Computed values

CuAuBa2 [No. 225]
functional: SevenNet-l3i5 (machine-learned potential)
longitudinal wave velocity of the polycrystalline aggregate: 2.320 km/s
v_t (polycrystal): 1.167 km/s
Debye temperature derived from elastic moduli: 121.1 K

tetragonal NbKO3
functional: hybrid DFT (HSE06)
lowest q = 0 optical phonon frequency ν_opt (minus sign if imaginary): -116.3 1/cm

MoBa3O6 [No. 12], +1.5% biaxial strain in the (001) plane, other dimensions held
functional: DFT (r2SCAN)
⟨d_NN⟩: 2.159 Å
shortest O–X distance (X in the first shell): 1.935 Å
largest O–ligand distance in the first coordination shell: 1.941 Å

ordered GeS0.8Te0.2 [No. 119]
functional: DFT (r2SCAN)
average volume per atom: 23 Å³ per atom

Al2ZnSrO5 [No. 5]
functional: GW (G0W0 from r²SCAN)
calculated electronic band gap: 5.0 eV

Ti2Ba3O7 [No. 42]
functional: DFT (r2SCAN)
remark: without LO-TO splitting
ω_max(Γ): 616 1/cm

MnCs2Cl5Br [No. 107]
functional: SCAN+rVV10
calculated electronic band gap: 1.4 eV

AgCuSi2N2O2 [No. 6]
functional: MACE-MPA-0 (machine-learned potential)
compression modulus: 128 GPa

VWTe4 [No. 187]
functional: hybrid DFT (HSE06)
remark: doubtful
directional harmonic mean hole mass ⟨1/m_h*⟩⁻¹: 1.307 m_e

TiTaSi [No. 63]
functional: DFT (PBEsol)
compression modulus: 186 GPa

ordered ZnSe0.25S0.75 [No. 215]
functional: PET-MAD-S 1.6 (machine-learned potential)
lattice thermal conductivity at room temperature, averaged over x, y and z: 20.64 W m⁻¹ K⁻¹
average lattice thermal conductivity of the isotopically pure crystal at room temperature: 22.21 W m⁻¹ K⁻¹

Co2SbAsTe2 [P21]
functional: DFT (r2SCAN)
remark: doubtful
directional harmonic mean hole mass ⟨1/m_h*⟩⁻¹: 0.348 m_e

L12 Co3Ta, +0.8% biaxial strain in the (111) plane
functional: mBEEF
average volume per atom: 12 Å³ per atom
lab value: unstrained Co3Ta (Pm-3m): volume = 12.36 Å³/atom (diffraction)

FeAgO4 [I-4]
functional: DFT (PBEsol)
mass density: 4.432 g/cm³
⟨d_NN⟩: 1.715 Å
cell length a: 6.137 Å

monoclinic Ga2O3, -1.5% biaxial strain in the (010) plane
functional: hybrid DFT (HSE06)
calculated direct band gap: 4.303 eV
strain energy E_s: 5.652 meV atom⁻¹
direction-averaged in-plane stress σ_ip (positive for tension): -5.806 GPa
lab value: unstrained Ga2O3 (β, C2/m): smallest direct gap = 4.9 eV (ARPES)

NiSi2 [No. 58], on the lattice of PtSi2
functional: DFT (r2SCAN)
lowest q = 0 optical phonon frequency ν_opt (minus sign if imaginary): 89.87 1/cm

ordered In0.5Ga0.5As0.25P0.75 [No. 25]
functional: PBEsol0
average volume per atom: 23 Å³ per atom

AgCs5I4 [No. 139]
functional: DFT (r2SCAN)
lowest q = 0 optical phonon frequency ν_opt (minus sign if imaginary): 11.62 1/cm
directionally averaged long-wavelength refractive index: 1.719

Ge2As2Te5 [P-3m1]
functional: vdW-DF2
average volume per atom: 32 Å³ per atom

IrCaRbH6 [No. 216]
functional: r²SCAN+SOC
calculated direct band gap: 3.179 eV

Ag2Ru4WTa [No. 12], on the lattice of TaWRu4Ir2
functional: hybrid DFT (HSE06)
average DOS within approximately ±0.2 eV of the Fermi level: 0.460 states/eV per atom

SnPdMgSrGe [No. 20]
functional: PET-OMat-S (machine-learned potential)
v_t (polycrystal): 2.095 km/s
Debye temperature derived from elastic moduli: 243.1 K

RuMoWTa [No. 216]
functional: DFT (PBEsol)
cell length a: 6.274 Å
mass density: 15.11 g/cm³
⟨d_NN⟩: 2.717 Å

AgBaS2 [No. 123]
functional: r²SCAN-L
average DOS within approximately ±0.4 eV of the Fermi level: 0.408 states/eV per atom

AlHg2KS4 [No. 23], at 1 GPa
functional: DFT (r2SCAN)
ε(0): 9

SiS2 [P6322]
functional: hybrid DFT (HSE06)
calculated electronic band gap: 2.5 eV

ordered InAs0.25P0.75 [No. 8]
functional: SevenNet-0 (machine-learned potential)
remark: without LO-TO splitting
ω_max(Γ): 301 1/cm

ZnN2F2 [No. 12]
functional: rVV10
lowest q = 0 optical phonon frequency ν_opt (minus sign if imaginary): 58.07 1/cm

PdTiGe [No. 62]
functional: BLYP
average DOS within approximately ±0.4 eV of the Fermi level: 0.498 states/eV per atom

CoMo [No. 123], +1% biaxial strain in the (001) plane
functional: DFT (r2SCAN)
remark: without LO-TO splitting
ω_max(Γ): 234 1/cm

ordered Cd0.25Zn0.75Se0.75Te0.25 [No. 156]
functional: DFT (PBEsol)
polycrystalline shear modulus in the Voigt-Reuss-Hill approximation: 21.07 GPa
aggregate Young's modulus Y (VRH): 56.09 GPa
stiffness matrix element C11: 81.99 GPa
stiffness matrix element C12: 42.04 GPa
stiffness matrix element C13: 35.25 GPa
stiffness matrix element C33: 110.3 GPa

Ga5N2As2Sb [No. 160]
functional: HISS
average volume per atom: 19 Å³ per atom